Simulation summary

CS2 (space group Cmce), -0.8% biaxial strain in the (001) plane
functional: HSE06+D3
a-axis lattice constant: 6.581 Å
cell length b: 5.528 Å
crystal density: 1.433 g cm⁻³
avg. NN distance rNN: 1.542 Å
shortest C nearest-neighbour distance: 1.542 Å
maximum first-shell bond length around carbon: 1.542 Å
experimental value: CS2 (Cmce): a = 6.344, b = 5.524, c = 8.997 Å (single crystal, 143 K, single-crystal X-ray diffraction, on the paper's own axes); unstrained CS2 (Cmce): density 1.554 g/cm³

rhombohedral intermetallic CaCu₂Al (space group R-3m)
functional: LDA
incompressibility: 65 GPa

monoclinic Y₄SeS₄ (space group C2/m)
functional: PET-MAD-S 1.6 (machine-learned potential)
volume: 24.5 A^3/atom

orthorhombic Pt₆Co₅Si (platinum cobalt silicide) (space group Cmmm)
functional: PBEsol
electronic DOS in a window of about ±0.4 eV centered on the Fermi energy: 1.075 states/eV per atom
spin polarisation near the Fermi level: -59.48 %
maximum spin magnetic moment on a single atom: 1.895 μB